{"compound": "PtSSe2SnTe", "system": "neutral Se_Pt in a sheet, 36-atom cell", "method": "HSE06", "remark": "doubtful", "electron affinity [eV]": 4.27}
{"compound": "SnSi5C6", "space_group": "P3m1", "system": "neutral Si-on-C antisite (site 5 of 6), 36-atom cell", "method": "PBE", "avg. 1NN radial relaxation around the defect (+ outward, − inward) [Å]": 0.240, "largest atomic shift in the host crystal [Å]": 0.304}
{"compound": "Sb4Se3Te3", "space_group": "P-1", "system": "neutral Se_Te (6-fold site), 30-atom cell, from the pure elements", "method": "PBEsol", "formation energy [eV]": -0.32}
{"compound": "AgO6Ti2Y", "space_group": "Pmn2_1", "method": "MACE-MPA-0 (machine-learned potential)", "E_f [eV atom⁻¹]": -2.84}
{"compound": "Al3Ga3P4Sb2", "space_group": "Cm", "method": "PBE+D3(BJ)", "calculated E_gap [eV]": 0.84}
{"compound": "SnHfGeSiO8", "space_group": "Imm2", "method": "PBEsol", "volume [Å^3/atom]": 10.4}
{"compound": "IGZO (11-20)", "space_group": "R3m", "system": "8.4 Å film", "method": "PBE", "surface energy σ [J/m^2]": 0.96}
{"compound": "clinopyroxene magnesium metagermanate (001)", "system": "7.6 Å film", "measured": "bulk MgGeO3 (Pbca): optical gap = 5.68 eV (polycrystal, 295 K, diffuse reflectance)", "method": "PBE0@PBE", "calculated direct gap Eg,dir [eV]": 4.472}
{"compound": "TaWMo2", "space_group": "Fm-3m", "system": "(110) surface, 9.0 Å film", "method": "r2SCAN+rVV10", "remark": "doubtful: it includes the strain energy of another functional's geometry", "surface energy σ [J/m^2]": 3.40}
{"compound": "HgSeTeZn", "space_group": "P3m1", "method": "PBEsol", "E_f [eV atom⁻¹]": -0.34}
{"compound": "In2MgSb", "space_group": "Cm", "method": "PET-OMat-S (machine-learned potential)", "volume [Å^3/atom]": 27.3}
{"compound": "As", "space_group": "Cmce", "system": "neutral As interstitial, 24-atom cell", "method": "LDA", "N(E) within ~0.4 eV of EF [states/eV per atom]": 0.263}
{"compound": "boron arsenide", "system": "neutral As_B in a sheet, 32-atom cell", "method": "r2SCAN", "thickness excluding van der Waals radii [Å]": 1.406, "avg. 1NN radial relaxation around the defect (+ outward, − inward) [Å]": 0.039, "largest atomic shift in the host crystal [Å]": 0.638}
{"compound": "H4Mg3O5", "space_group": "P-3m1", "system": "neutral V_Mg (site 2 of 2), 48-atom cell, from the pure elements", "method": "SevenNet-l3i5 (machine-learned potential)", "remark": "doubtful: it includes the strain energy of another functional's geometry", "formation energy [eV]": 9.32}
{"compound": "V2MnCo", "space_group": "P4/mmm", "system": "(110) surface, 4.0 Å film", "method": "PBEsol", "N(E) within ~0.2 eV of EF [states/eV per atom]": 0.963, "max. atomic spin moment ms [Bohr magnetons]": 0.001}
{"compound": "ZrPt3Si4", "space_group": "Pm", "system": "Nb substituting for Zr, under -3% of biaxial strain in the (001) plane (on the ordered crystal's own axes), 1 in 4", "method": "PBEsol", "a-axis length [Å]": 5.517, "b [Å]": 3.515, "length of lattice vector c [Å]": 6.386, "average nearest-neighbor distance at the 10-coordinate dopant site [Å]": 2.713, "ΔV_atom/V_atom [%]": -0.636}